Simulation summary

According to r2SCAN+rVV10, Fe substituting for Co (site 2 of 2) in tetragonal Co4Pt5Cu (space group P4/mmm) (doped with 12.5% iron) has a density of states within about 0.4 eV of the Fermi energy of 0.699 states/eV per atom, a DOS spin polarization near E_F of -52.60 %, a total spin magnetic moment of the cell of 21.11 μ_B and a largest local spin magnetic moment μ_spin of 3.398 μ_B. At the PBEsol level, N substituting for O in tetragonal BeCdO2 (space group I-42d) (doped with 3.12% nitrogen) shows a total spin magnetic moment of the cell of 1 μ_B and a largest local spin magnetic moment μ_spin of 0.454 μ_B. At the HSE03 level, a (10-10) slab of D019 Ni3Sn (d_slab = 13.6 Å) shows a calculated E_g of 0.00 eV. When bulk Ni3Sn (P63/mmc) is measured, the band gap is 0 eV (a metal, no gap). According to HSE12, chalcopyrite ZnSnP2 (space group I-42d) has a calculated largest gap near E_F of 1.999 eV and a calculated energy gap between occupied and unoccupied states of 1.999 eV. As measured, it has a band gap of 1.45 eV (298 K). According to HSE06, Pt substituting for Ni in monoclinic Sc2MnNi2 (space group C2/m) (1/12 substitution) has a density of states within about 0.4 eV of the Fermi energy of 0.478 states/eV per atom, a total spin magnetic moment of the cell of 0.023 μ_B and a largest local spin magnetic moment μ_spin of 4.055 μ_B. At the r2SCAN+rVV10 level, Mn3Ge (space group R-3m) shows a calculated E_g of 0.00 eV. Measurements on Mn3Ge (phase not stated) find a band gap of 0 eV (a metal, no gap). According to r²SCAN, a (1 0 1) slab of tetragonal BaCo2N2 (space group I4/mcm) (d_slab = 7.5 Å) has a calculated E_g of 0.00 eV. At the HSE06 level, a (0 0 1) slab of monoclinic TiVO4 (space group C2/m) (d_slab = 6.2 Å) shows a calculated E_g of 2.33 eV.